Calculated properties

r²SCAN+rVV10 predicts that RbLaSi2Te2O12 (space group P-3) has a volume of 13.6 Å³ per atom.
r2SCAN meta-GGA gives orthorhombic thallium vanadium oxide TlV₃O₈ (space group Cmcm, No. 63) a volume of 13.3 Å³ per atom. In the lab, TlV3O8 (P21/m) shows a volume of 13.55 Å³/atom (diffraction).
r²SCAN+D4 predicts that tetragonal hafnium telluride Hf₈Te₇ (space group I4mm, No. 107) has a volume of 26.8 Å³ per atom.
r²SCAN0 gives trigonal barium mercury zirconium oxide Ba₂₄HgZr₅O₃₆ (space group P3̄, No. 147) a volume of 18.2 Å³ per atom.
r²SCAN+rVV10 predicts that orthorhombic magnesium rhodium antimonide MgRhSb (space group Pnma, No. 62) has a volume of 18.7 Å³ per atom.
HSEsol predicts that monoclinic ordered Hf₀.₅Ti₀.₅O₂ (space group P2/c, No. 13) has a volume of 10.2 Å³ per atom.
r2SCAN meta-GGA gives monoclinic Li₂CdGeO₄ (space group Pc, No. 7) a volume of 11.8 Å³ per atom. When Li2CdGeO4 (Pmn21) is measured, the volume is 11.65 Å³/atom (diffraction).
r2SCAN meta-GGA gives Ti2BN (space group P63/mmc) a volume of 10.2 Å³ per atom.
r2SCAN meta-GGA gives Sr15Ag4O24 (space group P2) a volume of 15.3 Å³ per atom.
HSE06 hybrid DFT gives TiSi2N4 (space group P-3m1) a volume of 10.9 Å³ per atom.
HSE06 hybrid DFT gives monoclinic ordered Ba₀.₅Ca₀.₅O₂ (space group C2/m, No. 12) a volume of 14.4 Å³ per atom.
r²SCAN+rVV10 predicts that orthorhombic LiZnBe₂AlS₅ (space group Cmc2₁, No. 36) has a volume of 17.3 Å³ per atom.
r2SCAN meta-GGA predicts that orthorhombic intermetallic NiCu₄Zn (space group Cmmm, No. 65) has a volume of 11.5 Å³ per atom.
r²SCAN+rVV10 predicts that tetragonal Sr₂AlO₃Cl (space group P4/nmm, No. 129) has a volume of 14.9 Å³ per atom.
r2SCAN meta-GGA predicts that orthorhombic barium zinc tin oxide Ba₆ZnSnO₂ (space group Amm2, No. 38) has a volume of 33.3 Å³ per atom.
r2SCAN meta-GGA predicts that orthorhombic ordered Ga₀.₇₅Al₀.₂₅N (space group Pmn2₁, No. 31) has a volume of 11.2 Å³ per atom.
r2SCAN meta-GGA gives cubic intermetallic HfTcRhIn (space group F4̄3m, No. 216) a volume of 16.8 Å³ per atom.
r²SCAN+rVV10 gives orthorhombic ordered Mg₀.₅Zn₀.₅BeTe₂ (space group C222₁, No. 20) a volume of 27.4 Å³ per atom.
r2SCAN meta-GGA predicts that orthorhombic copper niobate has a volume of 11.3 Å³ per atom. Experimentally, it has a volume of 11.26 Å³/atom (diffraction).
r2SCAN meta-GGA predicts that Y5Sn4 (space group P63/mcm) has a volume of 27.6 Å³ per atom.
r²SCAN+rVV10 gives hexagonal Sr₂AgAsI₂ (space group P6₃/mmc, No. 194) a volume of 34.1 Å³ per atom.
r2SCAN meta-GGA gives monoclinic zirconium monosulfide (ZrS) (space group C2/m, No. 12) a volume of 19.8 Å³ per atom. As measured, ZrS (P4/nmm) has a volume of 19.88 Å³/atom (diffraction).
r²SCAN+rVV10 predicts that cubic PtSiS (space group P2₁3, No. 198) has a volume of 16.2 Å³ per atom.
r2SCAN meta-GGA gives tetragonal nickel cobalt nitride NiCoN (space group P4/mmm, No. 123) a volume of 9.3 Å³ per atom.
r2SCAN meta-GGA predicts that trigonal Ni₂GeTe (space group P3m1, No. 156) has a volume of 17.4 Å³ per atom.
r2SCAN meta-GGA gives monoclinic intermetallic YScMg₁₄ (space group Cm, No. 8) a volume of 23.5 Å³ per atom.
DFT (PBEsol) gives orthorhombic actinium nickel carbide AcNiC₂ (space group Amm2, No. 38) a volume of 14.5 Å³ per atom.
r2SCAN meta-GGA gives monoclinic Rb₁₂Zn₁₇GeS₂₄ (space group C2, No. 5) a volume of 24.3 Å³ per atom.
r2SCAN meta-GGA predicts that cubic intermetallic LaMgCo₄ (space group F4̄3m, No. 216) has a volume of 15.2 Å³ per atom.
r2SCAN meta-GGA predicts that trigonal magnesium titanium tantalum nitride MgTiTa₂N₄ (space group P3̄m1, No. 164) has a volume of 10.1 Å³ per atom.
r2SCAN meta-GGA gives Li6Ba8Zn2NF23 (space group I4/mmm) a volume of 13.2 Å³ per atom.
r²SCAN+rVV10 predicts that orthorhombic hafnium telluride HfTe₄ (space group Cccm, No. 66) has a volume of 34.2 Å³ per atom.